{"compound": "As2GaLiNa2", "space_group": "Cmce", "method": "r2SCAN shifted to the HSE06 gap", "refractive index at long wavelengths": 2.90, "electronic permittivity": 8.42, "refractive index at 589 nm": 3.51, "birefringence at long wavelengths": 0.204, "birefringence at 589 nm": 0.378, "onset of direct absorption at 1 per μm [eV]": 1.62}
{"compound": "Ag6SeSCl2", "space_group": "P1", "method": "r2SCAN shifted to the HSE06 gap", "computed onset above band gap [eV]": 0.59, "onset of direct absorption at 10 per μm [eV]": 3.00, "direct absorption at 589 nm [per μm]": 0.00, "efficiency of an ideal solar cell 0.5 μm thick by direct absorption [%]": 12.7}
{"compound": "CeOS2Sb", "space_group": "P21/m", "method": "r2SCAN+rVV10", "sizes of spin moments (with spin-orbit coupling, Ce) [μB]": 0.74, "net spin moment (with spin-orbit coupling) [μB per formula unit]": 0.78}
{"compound": "Mn6Sn6Zr", "space_group": "P6/mmm", "method": "r²SCAN", "largest spin moment within a sphere [μB]": 3.63, "best other order less best altermagnet [meV per magnetic atom]": -128, "expt.": "ordered moment = 2.11 μB (powder, for Mn, 2 K, neutron diffraction)"}
{"compound": "C11H14O3S2", "space_group": "P21", "method": "r2SCAN + spin-orbit coupling", "valence spin splitting [meV]": 0.00, "conduction spin splitting [meV]": 1}
{"compound": "C6H8CuN6O8", "space_group": "P21/c", "method": "r2SCAN+rVV10", "other spins edge below the valence band top [eV]": 0.03, "other spins edge above the conduction band bottom [eV]": 0.65}
{"compound": "Ba2CaOsN4", "space_group": "Pmmn", "method": "r²SCAN", "electron density of states mass [m_e]": 6.8, "effective density of conduction states at 300 K [per cm³]": 4.4e+20, "distance to the next conduction band [eV]": 0.00, "hole mass [m_e]": 2.0, "hole density of states mass [m_e]": 7.6, "effective density of valence states at 300 K [per cm³]": 5.2e+20}
{"compound": "C10H8Cl2I2N2Pt", "space_group": "C2/c", "method": "r2SCAN+rVV10", "mean Bader basin volume (N) [Å³]": 11.8, "mean Bader basin volume (H) [Å³]": 5.8, "mean Bader basin volume (Pt) [Å³]": 22.3, "mean Bader basin volume (C) [Å³]": 10.5, "mean Bader basin volume (I) [Å³]": 41.8, "mean Bader basin volume (Cl) [Å³]": 30.1}
{"compound": "AgLaSeSrTe2", "space_group": "Cmcm", "method": "r2SCAN+rVV10", "computed band gap [eV]": 1.3}
{"compound": "In3SeBr7", "space_group": "P3m1", "method": "HSE06", "computed band gap [eV]": 3.1}
{"compound": "BMg2Rh2", "space_group": "Cmmm", "method": "r²SCAN", "interband ε2 (0.5 eV)": 29, "interband ε2 (0.75 eV)": 31, "interband ε2 (1 eV)": 23, "interband ε2 (1.25 eV)": 14, "interband ε2 (1.5 eV)": 14, "interband ε2 (2 eV)": 14}
{"compound": "Ga2MnO8Te", "space_group": "Cmmm", "method": "r2SCAN+U shifted to the HSE06 gap", "onset of direct absorption at 1 per μm [eV]": 3.47, "computed onset above band gap [eV]": 0.50, "onset of direct absorption at 10 per μm [eV]": 4.13, "direct absorption at 589 nm [per μm]": 0.00, "efficiency of an ideal solar cell 0.5 μm thick by direct absorption [%]": 2.1}
{"compound": "Cu2ZnZr", "space_group": "P63/mmc", "method": "r²SCAN", "mean Bader basin volume (Zr) [Å³]": 14.5, "mean Bader basin volume (Cu) [Å³]": 15.3, "mean Bader basin volume (Zn) [Å³]": 15.1}
{"compound": "Nb4ScTa", "space_group": "P-1", "method": "r²SCAN", "mean Bader basin volume (Sc) [Å³]": 11.8, "mean Bader basin volume (Ta) [Å³]": 20.7, "mean Bader basin volume (Nb) [Å³]": 20.1}
{"compound": "CrO12P4", "space_group": "P21", "method": "r2SCAN+U", "net moment [μB/atom]": 0.1}
{"compound": "BiSbSnZn", "space_group": "R3m", "method": "r2SCAN+rVV10", "plasma frequency [eV]": 2.02, "rms Fermi velocity [×10⁵ m/s]": 6.07, "resistivity times mean free path [×10⁻¹⁶ Ω m²]": 76.5, "lowest plasma frequency [eV]": 1.93, "highest plasma frequency [eV]": 2.06, "resistivity times mean free path along best axis [×10⁻¹⁶ Ω m²]": 72.2}